SCAN gives trigonal LaAlO3 in P3m1, No. 156 a volume of 13.3 Å³ per atom. Measurements on LaAlO3 (Pm-3m) find a volume of 11.11 Å³/atom (diffraction).
GGA-PBE gives Ba2SrTi3O9 in Cmmm (remark: doubtful: it includes the strain energy of another functional's geometry) a formation energy of -3.08 eV per atom.
LDA gives rhombohedral CdInAlO4 in R3m, No. 160 (under biaxial strain of +1.5% in the (0001) plane) an electron effective mass of 0.22 electron masses.
r²SCAN+rVV10 gives hexagonal AlN in P-6m2, No. 187 a volume of 11.9 Å³ per atom. Experiment gives AlN (P63mc) a volume of 10.43 Å³/atom (diffraction).
PBE+U gives monoclinic La2IrFeO6 in P2_1/c, No. 14 a magnetic moment of 0.50 μB per atom.
r²SCAN gives CaCo2O4 in Pnma (-1% uniaxial strain along [100]) a theoretical band gap of 1.21 eV.
PET-MAD-S 1.6 (machine-learned potential) predicts that trigonal Al2NP in P3m1, No. 156 has a formation energy of -0.82 eV per atom.
GGA-PBEsol predicts that trigonal CrTi4NbN6 in P-3m1, No. 164 (+1% uniaxial deformation along [0001]) has a volume of 9.4 Å³ per atom.
GGA-PBEsol predicts that hexagonal Fe7Ru in P-6m2, No. 187 (at 16 GPa) has a density of states within about 0.2 eV of the Fermi level of 1.034 states/eV per atom.
LDA predicts that zinc-blende LiF in F-43m, No. 216 has an energy relative to the rocksalt structure of 68.03 meV/atom.
PET-MAD-S 1.6 (machine-learned potential) gives orthorhombic KLaTi2O6 in Amm2, No. 38 (under biaxial strain of -2% in the (001) plane) a volume of 11.6 Å³ per atom.
r²SCAN gives a 2D form of TaMoSe4 a density of states within about 0.2 eV of the Fermi level of 0.536 states/eV per atom.
GGA-PBE gives InAl2AsSb2 in I-4m2 (remark: doubtful: it includes the strain energy of another functional's geometry) a formation energy of -0.19 eV per atom.
GGA-PBE predicts that monoclinic PtCu2NiSi4 in Pm, No. 6 has a theoretical band gap of 0.00 eV.
GGA-PBE predicts that orthorhombic Sn2FeNbO6 in Pmm2, No. 25 has a volume of 14.4 Å³ per atom.
GGA-PBE gives Cu2PF in P-4m2 a density of states within about 0.2 eV of the Fermi level of 0.282 states/eV per atom and a mean Fermi velocity of 5.840 10⁵ m/s.
GW (G0W0 from PBE) predicts that wurtzite CdSe has a theoretical band gap of 1.31 eV. In the lab, it shows a band gap of 1.7 eV (bulk).
LDA gives InLiO in P4/mmm (-1.6% biaxial strain in the (110) plane) a theoretical band gap of 0.00 eV.
WC predicts that FeNbO4 in Cmmm (spins ferromagnetic) has a density of states within about 0.4 eV of the Fermi level of 0.332 states/eV per atom, a spin polarisation near the Fermi level of -18.62 % and a largest spin moment on one atom of 3.796 μB.
GGA-PBE predicts that InCu7O4 in C2/m (+1.5% biaxial strain in the (001) plane) has an energy relative to the unstrained cell of 0.483 meV/atom and a mean in-plane stress, positive in tension of 0.559 GPa.
LDA predicts that orthorhombic ordered W0.5Mo0.5 in Cmmm, No. 65 (under biaxial strain of +4.5% in the (010) plane) has a lattice constant a of 3.269 Å, a lattice constant b of 4.252 Å, a lattice constant c of 4.631 Å, a density of 14.43 g/cm³, a mean distance to the nearest neighbour of 2.682 Å and a shortest distance from Mo to its first shell of neighbours of 2.682 Å.
GGA-PBE gives SnSiO4 in C2221 (+2.4% uniaxial strain along [100]) a volume of 17.7 Å³ per atom.
SCAN gives tetragonal CsLaAu4O8 in I-4, No. 82 an electron effective mass of 1.47 electron masses.
GGA-PBEsol predicts that orthorhombic CaPtCdSn in Amm2, No. 38 (under biaxial strain of +3% in the (010) plane) has a lattice constant a of 8.000 Å, a lattice constant b of 4.247 Å, a lattice constant c of 10.63 Å, a density of 8.572 g/cm³, a mean distance to the nearest neighbour of 2.827 Å and a shortest distance from Sn to its first shell of neighbours of 2.733 Å.